First-principles data

According to DD-PBE0, Pb3SeTe2 (Immm, No. 71) has a calculated band gap of 0.74 eV.
At the r2SCAN level, Mg4ZnSe5 (R3m, No. 160) shows a calculated band gap of 2.54 eV.
According to DD-r2SCANH, TiPtSi (F-43m) (at 6 GPa) has a calculated band gap of 1.43 eV.
According to BEEF-vdW, Ir3Zn (Pmmm, No. 47) has a calculated band gap of 0.00 eV.
In experiments on Hg2GeTe4 (I-4), the band gap is 0.4 eV (polycrystal, Goldsmid-Sharp estimate from the measured Seebeck maximum). According to HSE06, Hg2GeTe4 (I-42m, No. 121) has a calculated band gap of 1.17 eV.
According to HSE06, SrHfV2O8 (C2/m) (-1.5% uniaxial strain along [001]) has a calculated band gap of 4.61 eV.
According to rev-vdW-DF2, Nb2TaMo (Cmm2, No. 35) has a calculated band gap of 0.00 eV.
According to PBEsol, Rb2ZrClI3Br2 (Cm, No. 8) has a calculated band gap of 1.84 eV.